{"compound": "Bi3Au2Na3", "space_group": "No. 63", "method": "DFT (r2SCAN)", "V/N [Å³/atom]": 27}
{"compound": "NbCo2Si", "space_group": "No. 225", "method": "DFT (r2SCAN)", "V/N [Å³/atom]": 13}
{"compound": "ordered Mg0.25Hg0.75S", "space_group": "No. 121", "method": "DFT (r2SCAN)", "V/N [Å³/atom]": 25}
{"compound": "Zn7HgTl24Cl40", "space_group": "No. 119", "method": "HSEsol", "V/N [Å³/atom]": 28}
{"compound": "Al2BaGe2", "space_group": "No. 62", "lab value": "volume 23.98 Å³/atom (diffraction)", "method": "r2SCAN+rVV10", "V/N [Å³/atom]": 24}
{"compound": "As2Te2Se", "space_group": "C2/m", "method": "r2SCAN+D4", "V/N [Å³/atom]": 28}
{"compound": "MoCa2N3", "space_group": "No. 15", "method": "DFT (r2SCAN)", "V/N [Å³/atom]": 14}
{"compound": "BiRbTe2", "space_group": "No. 166", "method": "r2SCANh", "V/N [Å³/atom]": 39}